Calculated properties

crystal & symmetry & functional & result & lab value \\
\hline
LiLa & Pm-3m & DFT (r2SCAN) & ΔH$_{f}$ 0.13 eV per atom & - \\
CoPd & Pm-3m & DFT (r2SCAN) & net magnetization 0.00 μ_B/atom & CoPd (alloy, Fm-3m): saturation moment per atom = 1.165 μB (magnetic induction) \\
TbNiIn2 & Cmcm & DFT (PBE) & bulk modulus 81 GPa & - \\
KMnCrTe2 & I-4m2 & r2SCAN+rVV10 & density 4.75 g/cm3; energy above the convex hull of competing phases 24 meV per atom; atomization energy per atom 3.35 eV per atom & - \\
CsCo$_{4}$GaSe$_{6}$ & F222 & DFT (r2SCAN) & volume per atom 31.6 Å³ per atom & - \\
NaCu$_{2}$F$_{6}$ & C2/c & DFT (r2SCAN) & net magnetization 0.00 μ_B/atom & - \\
pyrochlore Hg$_{2}$Ni$_{2}$SF$_{6}$ & - & DFT (r2SCAN) & maximum magnetic moment on an individual atom 1.72 μ_B; magnetisation μ$_{0M}$ 0.00 T; energy change from FM to the most stable non-FM ordering -23 meV per magnetic atom & - \\
La2Ru3Ga & R-3m & DFT (PBEsol) & volume per atom 18.3 Å³ per atom & - \\